Task: estimate the PBEsol result for the (11-20) face of InGaAl2P4 (indium gallium aluminum phosphide) (P3m1) (9.8 Å film).
Answer: average nearest-neighbor distance 2.360 Å, extent of the slab's atomic coordinates along the surface normal 8.679 Å and shortest interatomic distance 2.284 Å

Q: What does PBEsol give for ordered Mg0.2Zn0.8O (Cm)?
A: The E_f is -1.70 eV/atom.

Q: What does PBE give for Mg2CdZn3O6 (magnesium cadmium zinc oxide) (R3)?
A: The calculated electronic band gap is 1.30 eV.

Q: What does PBEsol give for the (110) face of TiNbSi4 (titanium niobium silicide) (F222) (6.2 Å film)?
A: The average nearest-neighbor distance is 2.439 Å, the extent of the slab's atomic coordinates along the surface normal is 5.554 Å and the shortest interatomic distance is 2.368 Å.

Q: What does PBE give for rock-salt tin monoselenide (Fm-3m) (remark: doubtful)?
A: The longitudinal wave speed c_L in a polycrystal is 3.856 km/s, the transverse sound velocity v_t of the polycrystalline aggregate is 2.189 km/s and the Θ_D (elastic) is 239.4 K.
Experimentally, SnSe (Pnma) has a transverse speed of sound of 1250 m/s, or 1.25 km/s (ultrasonic pulse echo). Experimentally, SnSe (orthorhombic, Pnma) has a Debye temperature of 210 K (80 K). Experimentally, SnSe (α, Pnma) has a longitudinal speed of sound of 2717 m/s.

Q: What does r2SCAN give for ordered Sc0.5Al0.5N (010) (Pna21) (6.8 Å film)?
A: The calculated electronic band gap is 2.96 eV.

Task: estimate the MACE-MPA-0 (machine-learned potential) result for AlGaNP (Pmn21).
Answer: bulk modulus 87 GPa

Q: What does PW91 give for the (100) face of K4IrO4 (potassium iridium oxide) (I4/m) (7.8 Å film)?
A: The total magnetic moment per atom is 0.33 μB/atom.

Task: estimate the r²SCAN+rVV10 result for L12 Fe3Ga (111) (8.3 Å film).
Answer: work function 4.84 eV

Task: estimate the revPBE result for HfZrGe2O8 (I-4).
Answer: calculated largest eigenvalue gap in the neighborhood of the Fermi level 4.149 eV and calculated E_gap (HOMO-LUMO) 4.149 eV

Q: What does SevenNet-0 (machine-learned potential) give for the Al-Cu-Ni compound Al5CuNi4 (C2/m)?
A: The E_f is -0.57 eV/atom.

Task: estimate the PBEsol result for a P_Si center (site 1 of 8) in GeSi2 (P3m1) (1 in 32).
Answer: calculated E_gap (HOMO-LUMO) 0.000 eV

Q: What does PBE give for a Li_i^{0} center in delafossite ScCuO2 (R-3m) (28-atom cell)?
A: The calculated largest eigenvalue gap in the neighborhood of the Fermi level is 2.092 eV and the calculated E_gap (HOMO-LUMO) is 0.000 eV.
In experiments on undoped ScCuO2 (3-layer polytype, R-3m), the optical gap is 3.88 eV (powder, UV-vis absorption spectra).

Task: estimate the rSCAN result for a two-dimensional crystal of GeSb2Se2Te2 (R3m) (1 layer).
Answer: calculated E_g^dir 0.884 eV

Task: estimate the PBEsol result for a neutral Ta-on-Nb antisite in Ta2NbC3 (P-3m1) (24-atom cell).
Answer: mean outward NN displacement Δr around the defect -0.009 Å and max. displacement of host atoms 0.010 Å

Q: What does LDA give for P substituting for S in ZnS (Imm2) (under +0.75% of biaxial strain in the (110) plane, 6.25% P)?
A: The calculated largest eigenvalue gap in the neighborhood of the Fermi level is 1.730 eV and the calculated E_gap (HOMO-LUMO) is 0.000 eV.
Experiment gives undoped ZnS (zincblende, F-43m) a band gap of 3.54 eV (300 K, direct).

Q: What does PBEsol give for ordered PbS0.5Se0.5 (100) (P4/nmm) (4.3 Å film)?
A: The ionization potential is 4.84 eV.

Task: estimate the SevenNet-l3i5+D3(BJ) (machine-learned potential) result for a two-dimensional crystal of HfSSe (R3m) (4 layers).
Answer: cleavage energy 0.43 J/m²

Q: What does PBE give for ordered Al0.375Ga0.625As (Cm)?
A: The orientationally averaged effective hole mass (harmonic average) is 0.115 m_0.

Q: What does r2SCAN give for ordered AlP0.5Sb0.5 (11-20) (P3m1) (14.3 Å film)?
A: The calculated E_g^dir is 1.296 eV.

Q: What does PBEsol give for a V_Cs^{0} center in alpha-cesium chloride (32-atom cell) (remark: doubtful: the moment doesn't fit the electron count, so bands are partly filled on this k-mesh)?
A: The cell spin magnetic moment is 0.779 μ_B and the maximum local spin moment is 0.056 μ_B.

Q: What does rev-vdW-DF2 give for boron nitride (BN) (P-6m2) (remark: doubtful)?
A: The orientationally averaged effective hole mass (harmonic average) is 0.926 m_0.

Q: What does r2SCAN give for AlBSbAs (Pm)?
A: The avg. distance from B to its 4 NNs is 2.272 Å and the avg. distance from Al to its 4 NNs is 2.513 Å.

Q: What does r2SCAN give for the (110) face of stishovite (silica) (6.0 Å film)?
A: The electron affinity (EA) is 3.41 eV.
In the lab, SiO2 (amorphous) shows an electron affinity of 0.9 eV (300 K, approximate).